Fe3Ge2 (#166)
functional: MACE-MPA-0 (machine-learned potential)
average volume per atom: 13.6 Å³/atom

PtAgBi2 (#164)
functional: DFT-r2SCAN
average volume per atom: 24.5 Å³/atom

FeRhPd (#129)
functional: MACE-MPA-0 (machine-learned potential)
average volume per atom: 14.1 Å³/atom

KScSe2 (#160)
functional: DFT-PBEsol
average volume per atom: 25.4 Å³/atom

SrGa2S4 (#97)
functional: DFT-HSE06
remark: doubtful: two programs disagree under PBEsol
average volume per atom: 24.0 Å³/atom

Ba3Ta2CrO9 (#164)
functional: r²SCAN+rVV10
average volume per atom: 13.2 Å³/atom

TiPt5P (P4/mmm)
functional: DFT-r2SCAN
average volume per atom: 15.2 Å³/atom

Zr4C2NO (Cmmm)
functional: DFT-HSE06
average volume per atom: 12.4 Å³/atom

Ba4Li3AgCu4As8 (#121)
functional: DFT-r2SCAN
average volume per atom: 21.0 Å³/atom

MgCd3Zn2Te5Se (#8)
functional: MACE-MPA-0 (machine-learned potential)
average volume per atom: 33.0 Å³/atom

Ga4PAs2Sb (P-4m2)
functional: GFN1-xTB (tight binding)
average volume per atom: 24.8 Å³/atom

WMo2O6 (P42/mnm)
functional: DFT-PBEsol
average volume per atom: 10.9 Å³/atom

Fe6Co (#139)
functional: EAM (force field)
average volume per atom: 11.6 Å³/atom

SrCaSi (#129)
functional: SevenNet-l3i5 (machine-learned potential)
average volume per atom: 31.5 Å³/atom
experiment: SrCaSi (Pnma): volume = 30.63 Å³/atom (diffraction)

Hg4Zn5CdS6Te4 (#8)
functional: DFT-PBEsol
average volume per atom: 25.5 Å³/atom

CsRbNa2SeS (#44)
functional: DFT-PBEsol
average volume per atom: 30.0 Å³/atom